Simulation summary

## NbWSe4 in P-6m2
LDA (VWN) results
density of states within about 0.2 eV of the Fermi level: 0.484 states/eV per atom

## GaSe, 2D sheet
r2SCAN results
computed band gap: 2.49 eV

## HgSnNP in P-6m2
PET-MAD-S 1.6 (machine-learned potential) results
remark: doubtful: it includes the strain energy of another functional's geometry
formation energy: 1.34 eV/atom

## ZrCl4 in P2/c, +0.75% [010]/[001] shear strain
LDA results
mean electron effective mass: 2.15 m_e

## BaSrZr2O6 in Fm-3m
HSE06@PBE results
computed smallest direct gap: 5.147 eV

## cubic PbZrO3 in Pm-3m
MACE-MPA-0 (machine-learned potential) results
lowest optical phonon at the zone centre (negative if imaginary): -131.2 cm⁻¹

## HfTiSe4, sheet, +1% uniaxial strain along a shortest lattice vector
LDA results
computed band gap: 0.00 eV

## CaH2 in P4_2/mnm, pressurized to 16 GPa
GW (G0W0 from PBEsol) results
computed band gap: 3.18 eV

## 4H diamond (C) in P6_3/mmc, +1.6% axial strain in the [0001] direction
PET-OMat-S (machine-learned potential) results
energy relative to the unstrained cell: 5.331 meV/atom
uniaxial stress, positive in tension: 18.30 GPa

## HfIr3Rh3As4 in Amm2, ε_biax = +2% in the (100) plane
PBE results
remark: doubtful
longest distance from Ir to its first shell of neighbours: 2.962 Å

## ZrFe6Ge6 in P6/mmm, +3% [1-100]/[11-20] shear strain
PBE results
mean distance to the nearest neighbour: 2.521 Å
shortest distance from Ge to its first shell of neighbours: 2.481 Å
longest distance from Ge to its first shell of neighbours: 2.771 Å

## CuAu-ordered Ga2PAs in P-4m2, -2% biaxial strain in the (001) plane
PBEsol results
energy relative to the unstrained cell: 7.382 meV/atom
mean in-plane stress, positive in tension: -2.738 GPa

## rutile GeO2 in P42/mnm
PBEsol results
lattice constant a: 4.428 Å
lattice constant c: 2.884 Å
density: 6.145 g/cm³
mean distance to the nearest neighbour: 1.884 Å
shortest distance from Ge to its first shell of neighbours: 1.884 Å
longest distance from Ge to its first shell of neighbours: 1.918 Å
measured: a = 4.407, c = 2.862 Å (diffraction), density = 6.239 g/cm³ (α, tetragonal, 293 K)

## HfNbO4 in P-4m2, ε = -3.6% along [110], all other strain components zero
SevenNet-l3i5 (machine-learned potential) results
energy relative to the unstrained cell: 17.64 meV/atom
uniaxial stress, positive in tension: -14.15 GPa

## Ti2TaVSi4 in Pmm2, ε_biax = +1.5% in the (001) plane
r2SCAN results
computed band gap: 0.00 eV

## SnCdS2 in P4/mmm, with the lattice vectors of SnGeS2
LDA results
remark: doubtful
mean Fermi velocity: 6.772 10⁵ m/s

## Sn2Ge2SeS2Te in Pm, +1.6% uniaxial strain along [001], other dimensions held
rev-vdW-DF2 results
mean distance to the nearest neighbour: 2.596 Å
shortest distance from Te to its first shell of neighbours: 2.882 Å
longest distance from Te to its first shell of neighbours: 2.926 Å

## C1b NiMnSb, pressurized to 10 GPa
PBE results
density of states within about 0.2 eV of the Fermi level: 0.259 states/eV per atom
mean Fermi velocity: 7.724 10⁵ m/s
spin polarisation near the Fermi level: 69.74 %
largest spin moment on one atom: 3.462 μB
measured: NiMnSb (half-Heusler, F-43m) at ambient pressure: ordered moment = 3.85 μB (for Mn, spin moment only, XMCD sum rules)

## SrAuAs in P6_3/mmc, ε_biax = -3% in the (10-10) plane
vdW-DF-C09 results
lowest optical phonon at the zone centre (negative if imaginary): 29.97 cm⁻¹

## SnWS4 in P2/m
rev-vdW-DF2 results
volume: 21.0 Å³/atom

## wurtzite InAs in P63mc
PBE+D3 results
remark: without LO-TO splitting
highest zone-center phonon frequency: 208 cm-1
measured: InAs (P63mc): highest zone-centre phonon = 217.2 cm⁻¹ (nanostructure, 78 K, Raman scattering)

## RuCuAl4 in P4/nmm, ε_biax = +2% in the (001) plane
PET-OMat-S (machine-learned potential) results
energy relative to the unstrained cell: 5.105 meV/atom
mean in-plane stress, positive in tension: 2.519 GPa

## Al5BN6 in R3, +1% biaxial strain in the (0001) plane
PBEsol results
mean electron effective mass: 0.34 m_e

## layered perovskite Sr2TiO4
r2SCAN results
remark: without LO-TO splitting
highest zone-center phonon frequency: 563 cm-1
measured: highest zone-centre phonon = 578 cm⁻¹ (powder, Raman)

## wurtzite GaAs in P6_3mc, ε_biax = -3% in the (0001) plane
PBEsol+D3 results
remark: without LO-TO splitting
highest zone-center phonon frequency: 290 cm-1
measured: GaAs (P63mc): highest zone-centre phonon = 267 cm⁻¹ (nanostructure, Raman scattering at room temperature)

## Ag3AsSe3 in R3c, at 3 GPa
r2SCAN results
computed band gap: 0.77 eV

## ordered Sc0.5In0.5N in R-3m, ε_biax = +1% in the (10-10) plane
WC results
computed band gap: 1.70 eV

## ordered In0.5Ga0.5P0.75As0.25 in R3m, ε_biax = +3% in the (0001) plane
PBE+D3(BJ) results
computed band gap: 0.17 eV

## KMgAs in P4/nmm, ε_biax = +3% in the (100) plane
PBE results
energy relative to the unstrained cell: 8.570 meV/atom
mean in-plane stress, positive in tension: 1.565 GPa

## Na2NiO2 in Immm, +2% axial strain in the [100] direction
PBEsol results
lattice constant a: 2.888 Å
lattice constant b: 4.560 Å
lattice constant c: 9.338 Å
density: 3.691 g/cm³
mean distance to the nearest neighbour: 2.059 Å
shortest distance from Ni to its first shell of neighbours: 1.886 Å

## omega-WB2
MACE-MPA-0 (machine-learned potential) results
volume: 9.3 Å³/atom
measured: volume = 8.91 Å³/atom (diffraction)

## SnS, sheet
PBEsol results
electron affinity: 3.17 eV